First-principles data

We ran PET-OMat-S (machine-learned potential) on Zr2Cu (I4/mcm) and found that its volume per atom is 19.1 A^3/atom. In experiments on Zr2Cu (I4/mmm), the volume is 19.33 Å³/atom (diffraction).

When In3PSb2 (#65) is calculated with DFT (PBE), the computed E_g is 0.00 eV.

When 2H-CuO2Sc ((0001) biaxial strain, ε = -1.6%) is calculated with PET-OMat-S (machine-learned potential), the volume per atom is 12.8 A^3/atom. Experiment gives unstrained CuO2Sc (P63/mmc) a volume of 12.78 Å³/atom (200 K, diffraction).

We ran r2SCAN meta-GGA on Co3RuSi8 (#65) (P = 5 GPa) and found that its density of states within about 0.4 eV of the Fermi energy is 0.372 states/eV per atom.

We ran PBE+U on cobalt blue (CoAl2O4) ((001) biaxial strain, ε = +3.6%) and found that its highest spin moment of any atom is 2.732 μ_B. Experimentally, unstrained CoAl2O4 (spinel, Fd-3m) has an ordered moment of 1.9 μB (for Co, collinear, along [001]).

We ran DFT (PBE) on HfNbO6Pb2 (#123) and found that its density of states within about 0.2 eV of the Fermi energy is 0.374 states/eV per atom.

We ran DFT (PBE) on chromium disulfide (CrS2) (#227) (spin-polarized, FM) and found that its net magnetization is 0.68 μ_B/atom.

When manganese diiodide (MnI2) (#12) is calculated with rev-vdW-DF2, the net magnetization is 0.00 μ_B/atom.

When Cr2FeRuN (P4/mmm) (at 1.5 GPa) is calculated with LDA (VWN), the density of states within about 0.2 eV of the Fermi energy is 1.181 states/eV per atom.

We ran DFT (PBEsol) on MnCo (P4/mmm) (on the lattice of MnPd) and found that its computed E_g is 0.00 eV.

When ZnO (F-43m) (+5.4% shear strain between [001] and [110]) is calculated with DFT (PBEsol) (remark: without LO-TO splitting), the top zone-centre optical mode is 389 cm-1. In the lab, ZnO (P63mc) shows a highest zone-centre phonon of 552 cm⁻¹ (the silent B1 mode, at 10 K, by inelastic neutron scattering, on a single crystal).

When In3GaSe2S2 (P3m1) (+3% biaxial strain in the (0001) plane) is calculated with PBE+D3(BJ) (remark: doubtful: the gap is so narrow that the bands may be inverted), the hole effective mass (harmonic mean over directions) is 0.283 m0.

When ordered W0.75Mo0.25S0.5Se1.5 (#156) ((0001) biaxial strain, ε = -0.8%) is calculated with PBE+D3(BJ), the computed minimum direct band gap is 0.763 eV.

We ran DFT (PBEsol) on B3C3Ca (#160) and found that its computed E_g is 0.00 eV.

When Ca2Ge4HfMg2Sc (#38) ((001) biaxial strain, ε = -1.6%) is calculated with DFT (PBEsol), the lattice constant a is 4.030 angstrom, the lattice parameter b is 10.09 angstrom, the lattice constant c is 9.869 angstrom, the volumetric mass density is 5.321 g cm⁻³, the mean nearest-neighbour distance is 2.697 angstrom and the shortest center-to-vertex distance in the Ge coordination polyhedron is 2.426 angstrom.

We ran LAK on Ni2AgCu3 (Pm) and found that its density of states within about 0.2 eV of the Fermi energy is 0.583 states/eV per atom.

We ran PBE+D4 on K3SbTe4 (#217) (remark: without LO-TO splitting) and found that its top zone-centre optical mode is 177 cm-1.

We ran r2SCAN meta-GGA on Mo3NbSe8 (#25) (+3% uniaxial deformation along [001]) and found that its computed E_g is 0.00 eV.

We ran PET-MAD-S 1.6 (machine-learned potential) on Br6TiZn (#148) and found that its C44 is 13.92 GPa, its ν_H is 0.269, its aggregate compressional wave velocity V_P is 3.205 km/s, its aggregate shear-wave velocity V_S is 1.801 km/s and its Debye characteristic temperature from elastic data is 200.3 K.

When CdInAlO4 (Imma) is calculated with DFT (PBE), the computed minimum direct band gap is 1.450 eV.

We ran DFT (PBE) on 10H-zinc(II) sulfide (#186) (+3% uniaxial deformation along [0001]) and found that its lattice constant a is 3.824 angstrom, its lattice constant c is 32.39 angstrom, its volumetric mass density is 3.945 g cm⁻³, its mean nearest-neighbour distance is 2.364 angstrom, its shortest center-to-vertex distance in the S coordination polyhedron is 2.363 angstrom and its distance from sulfur to the furthest atom in its first coordination sphere is 2.398 angstrom. Measurements on unstrained ZnS (phase not stated) find a density of 4.11 g/cm³ (Irtran-2). Measurements on unstrained ZnS (wurtzite 10H, P63mc) find a = 3.824, c = 31.2 Å.

When an ultrathin sheet of tin ditelluride (SnTe2) is calculated with DFT (PBE), the softest optical mode frequency at q = 0 (negative if unstable) is 68.71 cm-1.

We ran DFT (PBE) on BiSbTe4Tl2 (#12) (+1.5% uniaxial deformation along [100]) and found that its lattice constant a is 16.29 angstrom, its lattice parameter b is 4.510 angstrom, its lattice constant c is 7.831 angstrom, its volumetric mass density is 7.316 g cm⁻³, its mean nearest-neighbour distance is 3.202 angstrom and its shortest center-to-vertex distance in the Sb coordination polyhedron is 3.110 angstrom.

When Pb2ZnCl6 (I4/mmm) is calculated with DFT (PBE), the volumetric mass density is 5.126 g cm⁻³, the mean nearest-neighbour distance is 2.681 angstrom, the lattice constant a is 4.828 angstrom, the lattice constant c is 19.25 angstrom and the average distance from the Zn site to its 6 nearest neighbors is 2.419 angstrom.

We ran WC on Hf2KLaO6 (#38) and found that its volume per atom is 13.7 A^3/atom.

When antimony sulfide iodide (SbSI) (#11) (-0.5% uniaxial deformation along [100]) is calculated with rev-vdW-DF2, the volume per atom is 33.5 A^3/atom. Experiment gives unstrained SbSI (Pnma) a volume of 29.73 Å³/atom (diffraction).

When Co5Fe7Ni2 (#10) is calculated with r2SCAN meta-GGA, the density of states within about 0.4 eV of the Fermi energy is 0.667 states/eV per atom, the spin polarisation of the electronic states near the Fermi level is -61.18 % and the highest spin moment of any atom is 3.003 μ_B.

When ordered Sc0.8Al0.2N (#166) is calculated with SevenNet-0+D3(BJ) (machine-learned potential), the softest optical mode frequency at q = 0 (negative if unstable) is 116.6 cm-1.

We ran DFT (PBEsol) on AlRe2V (#216) (+3% uniaxial deformation along [001]) and found that its volume per atom is 14.1 A^3/atom.

When GeS6SrTe (#163) is calculated with DFT (PBE), the volume per atom is 25.7 A^3/atom.

We ran DFT (PBEsol) on ordered Mg0.25Zn0.75Te (#38) ((001) biaxial strain, ε = +0.75%) and found that its volume per atom is 29.4 A^3/atom.

When ordered Sn0.5Si0.25Ge0.25O2 (#82) is calculated with DFT (PBEsol), the computed E_g is 1.59 eV.